DFT results

At the PET-OMat-S (machine-learned potential) level, Va(W)× in a sheet of WSSe (36-atom simulation cell, with respect to the elemental phases) shows an energy of formation of 4.82 eV. At the PET-OMat-S (machine-learned potential) level, Liᵢ× in Ga₅AlAs₆ (Pm) (24-atom simulation cell, with respect to the elemental phases) shows an energy of formation of -0.25 eV. According to MACE-MPA-0 (machine-learned potential), Si(Ge)× (6-fold site) in Ge₄SnSiN₈ (R3m) (28-atom simulation cell, with respect to the elemental phases) has an energy of formation of -2.14 eV. According to MACE-MPA-0 (machine-learned potential), Sc(Nb) (site 1 of 2) in Ta₃Nb₂VC₃ (P3m1) (site fraction 1/8) has a substitution energy E_sub of 0.23 eV. At the LDA level, a (0001) thin film of Ni (~10 Å thick, outermost Ni replaced by Co) shows a mean density of states in a window of roughly ±0.2 eV centred on EF of 1.406 states/eV per atom, a spin polarization near the Fermi level of -75.78 % and a max. atomic spin moment ms of 1.712 Bohr magnetons. At the AM05 level, the Ta₂AsP(112̄0) surface (P6̄m2) (film thickness 10.0 Å) shows a mean density of states in a window of roughly ±0.2 eV centred on EF of 0.537 states/eV per atom. According to PBE, ScAu₂ (I4/mmm) has an enthalpy of formation of -0.84 eV per atom. Measurements on ScAu2 (I4/mmm) find a formation enthalpy of -250.2 kJ/mol (high-temperature direct synthesis calorimetry). At the PBE level, the Au₃In(100) surface (Pmmn) (film thickness 7.1 Å) (remark: doubtful: it includes the strain energy of another functional's geometry) shows a surface energy γ of 0.71 J m-2.